DFT results

Within r2SCAN and HSE06, CuNb2O6 (space group C2/m) is found to have an electronic permittivity of 4.53, a refractive index of 2.13, a birefringence of 0.138, a reflectance below the gap of 0.130, an electronic polarisability of 14.0 Å³ per formula unit and a highest polar longitudinal frequency of 911 cm-1.

Within r2SCAN and r2SCAN+rVV10, LaPS4 (space group P21/m) is found to have an electronic permittivity of 4.96, a refractive index of 2.23, a birefringence of 0.294, a reflectance below the gap of 0.145, an electronic polarisability of 20.4 Å³ per formula unit and a highest polar longitudinal frequency of 632 cm-1.

In experiments on Br1 K1 O3 (R3m), the refractive index is 1.54 (rhombohedral, single crystal, at 589 nm, along c). Br1 K1 O3 (space group R3m, #160) was studied in r²SCAN, where its electronic permittivity equals 2.76, its ionic permittivity equals 3.52, its refractive index equals 1.66, its birefringence equals 0.133, its reflectance below the gap equals 0.062 and its electronic polarisability equals 7.46 Å³ per formula unit.

Within r²SCAN, lead zirconium fluoride (PbZrF₆) (space group Cmme, #67) (remark: has imaginary modes) is found to have an electronic permittivity of 2.89, an ionic permittivity of 15.4, a refractive index of 1.70, a birefringence of 0.022, a reflectance below the gap of 0.067 and an electronic polarisability of 10.4 Å³ per formula unit.

Ti3NbO8 (space group C2/m) was studied in HSE, where its electronic permittivity equals 6.41, its refractive index equals 2.53, its birefringence equals 0.473, its reflectance below the gap equals 0.188 and its electronic polarisability equals 20.1 Å³ per formula unit.

Within HSE, Al2 Cu2 S1 Se3 (space group C2, #5) is found to have an electronic permittivity of 6.14, a refractive index of 2.48, a birefringence of 0.026, a reflectance below the gap of 0.181 and an electronic polarisability of 25.0 Å³ per formula unit.

Experiment gives Ge1 Mn2 O4 (high-pressure form, orthorhombic, Pbam) a refractive index of 2.04 (mean index). Ge1 Mn2 O4 (space group Pnma, #62) was studied in r2SCAN+U and HSE06, where its electronic permittivity equals 3.52, its ionic permittivity equals 6.50, its refractive index equals 1.88, its birefringence equals 0.082, its reflectance below the gap equals 0.093 and its electronic polarisability equals 9.33 Å³ per formula unit.

As measured, K1 Li1 O4 S1 (P63) has a refractive index of 1.469 (powder, at 589 nm, along c, grain immersion in white light) and a size of the birefringence of 0.0006 (II, at 546.1 nm). K1 Li1 O4 S1 (space group P6₃, #173) was studied in HSE, where its electronic permittivity equals 2.15, its refractive index equals 1.47, its birefringence equals 0.001, its reflectance below the gap equals 0.036 and its electronic polarisability equals 6.51 Å³ per formula unit.

CuInHfS3 (space group Cmcm) was studied in HSE, where its electronic permittivity equals 9.02, its refractive index equals 3.00, its birefringence equals 0.180, its reflectance below the gap equals 0.250 and its electronic polarisability equals 21.9 Å³ per formula unit.

Ag2 Be1 Se4 Si1 (space group I4̄, #82) was studied in r²SCAN, where its electronic permittivity equals 6.87, its ionic permittivity equals 2.49, its refractive index equals 2.62, its birefringence equals 0.088, its reflectance below the gap equals 0.201 and its electronic polarisability equals 28.2 Å³ per formula unit.

Within r2SCAN and r2SCAN+rVV10, Ca3 P1 Sb1 (space group Pmmn, #59) is found to have an electronic permittivity of 8.23, an ionic permittivity of 25.0, a refractive index of 2.87, a birefringence of 0.091, a reflectance below the gap of 0.233 and an electronic polarisability of 24.1 Å³ per formula unit.

Within r²SCAN, Cl1 F1 Yb1 (space group P4/nmm, #129) is found to have an electronic permittivity of 3.84, an ionic permittivity of 5.64, a refractive index of 1.96, a birefringence of 0.137, a reflectance below the gap of 0.105 and an electronic polarisability of 5.98 Å³ per formula unit.